Calculated properties

GGA-PBE predicts that BaSiN2 [Cmce] (uniaxial strain ∥ [010]: +2%, transverse dimensions constant) has a calculated bandgap energy of 2.83 eV. As measured, unstrained BaSiN2 (Cmce) has an optical gap of 4.1 eV (roughly, at an unstated temperature).
PET-OMat-S (machine-learned potential) predicts that MnCoSb2As2 [Pm] (pressure: 4 GPa) has a volume per atom of 17.5 Å^3/atom.
r2SCAN+D3(BJ) gives mercurous iodide [F-43m] a density of states N(E) averaged over approximately E_F ± 0.2 eV of 0.818 states/eV per atom, an avg. Fermi velocity v_F of 3.623 10⁵ m/s and a relative energy vs. the I4/mmm polymorph of 405.1 meV per atom.
WC predicts that Bi2TaNb3Ge4Sb2 [I4mm] has a density of states N(E) averaged over approximately E_F ± 0.4 eV of 0.318 states/eV per atom.
SevenNet-0 (machine-learned potential) gives LiCuSi [P-62m] a softest optical mode frequency at q = 0 (negative if unstable) of 84.92 1/cm.
PBE+D3(BJ) gives Ga4Se3S [P3m1] a formation energy of -0.59 eV/atom.
GGA-PBE predicts that BaSrGa4 [Pmmm] has a crystal density of 4.987 g/cm^3, a mean nearest-neighbor separation of 2.869 Å, a cell length a of 4.406 Å, a b-axis length of 4.988 Å, a unit cell dimension c of 7.633 Å and an average distance from the Sr site to its 12 nearest neighbors of 3.553 Å.
GGA-PBEsol predicts that Sr2ZrNbO6 [P4/mmm] (initial structure: P4mm) has a formation energy of -3.11 eV/atom.